1. sodium aluminum silicide NaAlSi [P4/nmm], (001) biaxial strain, ε = +2%: PBEsol (remark: doubtful) resistivity at 300 K 87 μΩ cm [observed: unstrained NaAlSi (tetragonal anti-PbFCl type, P4/nmm): resistivity = 19700 μΩ cm (along c, 300 K, electrical transport)]
2. molybdenum vanadium nitride MoVN2 [P-6m2]: r²SCAN resistivity at 300 K 17 μΩ cm
3. AlB2-type VB2 [P6/mmm]: PBEsol resistivity at 300 K 8 μΩ cm [observed: resistivity = 16 μΩ cm (AlB2 type, 293 K)]
4. Au-In compound AuIn2 [Fm-3m], (111) biaxial strain, ε = +3%: r²SCAN resistivity at 300 K 10 μΩ cm [observed: unstrained AuIn2 (Fm-3m): resistivity = 6.3 μΩ cm (273 K)]
5. fcc Pt, external pressure of 5 GPa: r²SCAN resistivity at 300 K 9 μΩ cm [observed: Pt (fcc, Fm-3m) at ambient pressure: resistivity = 9.83 μΩ cm (293 K)]
6. RhTe [P63/mmc]: PBEsol resistivity at 300 K 22 μΩ cm
7. omega-phase Ti, external pressure of 12 GPa: PBEsol resistivity at 300 K 39 μΩ cm [observed: Ti (P63/mmc) at ambient pressure: resistivity = 40 μΩ cm (273 K)]
8. hexagonal close-packed Lu, biaxially strained by +3% in the (0001) plane, cell otherwise fixed: PBEsol resistivity at 300 K 38 μΩ cm [observed: unstrained Lu (hexagonal, P63/mmc): resistivity = 58.2 μΩ cm (290 to 300 K)]